Simulation summary

Within optB88-vdW, Ba2ZnS3 (No. 62) (-0.8% biaxial strain in the (001) plane) is found to have a harmonic mean of the directional hole effective masses of 0.702 m0. Within hybrid DFT (HSE06), HfW3C2N2 (No. 166) (on the lattice of HfTi3C2N2) is found to have a density of states N(E) averaged over approximately EF ± 0.2 eV of 0.425 states/eV per atom. Bi7SbTe12 (No. 6) was studied in rev-vdW-DF2, where its harmonic mean of the directional hole effective masses equals 0.142 m0. In the lab, C12H8AgN5O3 (C2) at ambient pressure shows a volume of 11.46 Å³/atom (293 K, diffraction). C12H8AgN5O3 (C2) (at 1.5 GPa) was studied in CHGNet 0.3.0+D3(BJ) (machine-learned potential), where its volume per atom equals 9.8 A^3/atom. Within MACE-MPA-0 (machine-learned potential), In3GaN2Sb2 (No. 6) is found to have a volume per atom of 24.2 A^3/atom. Within DFT (PBEsol), Hf6N6TeS2 (No. 162) is found to have a frequency of the lowest Γ-point optical mode (negative values denote imaginary frequencies) of 49.88 cm-1. V7Rh (I4/mmm) (-2% biaxial strain in the (001) plane) was studied in DFT (LDA) (remark: doubtful: the average over energy may be far from the value at the Fermi level itself, and can even change the other way), where its density of states N(E) averaged over approximately EF ± 0.2 eV equals 0.853 states/eV per atom. Within DFT (PBEsol), In2AsSb (No. 129) (started as P4/nmm) is found to have a volume per atom of 25.5 A^3/atom. Within hybrid DFT (HSE06), Cu2UF6 (No. 150) is found to have a net spin moment of 0.22 μB/atom. Within rev-vdW-DF2, TiTaMo5 (No. 42) (remark: doubtful: it includes the strain energy of another functional's geometry) is found to have a formation energy of -0.06 eV atom⁻¹. SnBr2 (No. 62) (-3% uniaxial strain along [001]) was studied in DFT (LDA), where its energy relative to the unstrained structure equals 1.049 meV/atom and its tension-positive uniaxial stress equals -0.402 GPa. Within PET-OMat-S (machine-learned potential), FeCo9Pd2 (No. 156) is found to have a single-crystal elastic constant C44 of 68.59 GPa, a Voigt-Reuss-Hill Poisson ratio ν_VRH of 0.270, a polycrystalline longitudinal elastic wave velocity vl of 5.278 km/s, a polycrystalline shear wave velocity of 2.961 km/s and an elastic-constant Debye temperature TD of 432.1 K. Within revTPSS, Si7C (No. 6) (at 10 GPa) is found to have a computed VBM–CBM gap of 0.00 eV. PdNiPtSi2 (Pmc21) (+1.2% biaxial strain in the (100) plane) was studied in SevenNet-0 (machine-learned potential) (remark: doubtful: it relaxed to a cell whose proportions differ from the given one's by over 8%), where its volume per atom equals 13.7 A^3/atom. Within GW (G0W0 from HSE06), Ca2Ga2O5 (No. 46) (+2% biaxial strain in the (001) plane) is found to have a computed Eg (direct) of 4.395 eV. Within DFT (PBEsol), Hf4VCN4 (No. 107) is found to have a net spin moment of 0.14 μB/atom. SnGe5 (Cm) (at 1.5 GPa) was studied in PET-MAD-S 1.6 (machine-learned potential), where its volume per atom equals 24.4 A^3/atom. ZnSnSb2 (I-42d) (-3% biaxial strain in the (110) plane) was studied in hybrid DFT (HSE06), where its volume per atom equals 30.4 A^3/atom. LiH4PCO3 (No. 14) (+2.4% uniaxial strain along [010], other dimensions held) was studied in r2SCANh, where its computed VBM–CBM gap equals 7.28 eV. Li3CuF6 (R3) was studied in hybrid DFT (HSE06) (remark: doubtful: the cells may be in different spin or electronic states, so their differences needn't come from the stated change), where its net spin moment equals 0.20 μB/atom. Experiment gives AgInS2 (R-3m) a volume of 19.76 Å³/atom (diffraction). AgInS2 (P-4m2) was studied in DFT (r2SCAN), where its volume per atom equals 24.5 A^3/atom. Within DFT (r2SCAN), FeIrO4 (No. 109) (remark: doubtful) is found to have a formation energy of -1.17 eV atom⁻¹. TaW6Ru (No. 123) was studied in DFT (PBEsol), where its formation energy equals 0.04 eV atom⁻¹. Measurements on unstrained HfGeO4 (I41/a) find a volume of 10.34 Å³/atom (diffraction). HfGeO4 (Cmmm) (-3.6% biaxial strain in the (100) plane) was studied in WC, where its volume per atom equals 10.5 A^3/atom. When AlAs (F-43m) is measured, the formation enthalpy is -116.3 kJ/mol (298.15 K). Within hybrid DFT (HSE06), AlAs (No. 139) (remark: doubtful: it includes the strain energy of another functional's geometry) is found to have a formation energy of -0.29 eV atom⁻¹. Cd3ZnS3Te (No. 156) (at 1 GPa) was studied in hybrid DFT (HSE06), where its computed Eg (direct) equals 0.640 eV. When unstrained VPd2 (Immm) is measured, the volume is 14.18 Å³/atom (diffraction). Within PET-MAD-S 1.6 (machine-learned potential), VPd2 (Immm) (+2% biaxial strain in the (010) plane) is found to have a volume per atom of 14.3 A^3/atom. Experiment gives unstrained Pt3Sn (Pm-3m) a volume of 16.00 Å³/atom (diffraction). L12 Pt3Sn (+2% uniaxial strain along [111]) was studied in AM05, where its volume per atom equals 16.1 A^3/atom. CuAg3Zn2Si2S8 (No. 1) (+2% uniaxial strain along [010], other dimensions held) was studied in WC, where its computed Eg (direct) equals 1.320 eV. TiCrAl6 (No. 123) was studied in DFT (LDA) (remark: doubtful), where its formation energy equals -0.27 eV atom⁻¹. Hf5Os4Co (P4/mmm) (+1.5% biaxial strain in the (001) plane) was studied in hybrid DFT (HSE06), where its computed VBM–CBM gap equals 0.00 eV. Within PET-OMat-S (machine-learned potential), Hf4Fe4Co2Rh2AlIn3 (No. 42) is found to have a bulk modulus B0 of 161 GPa.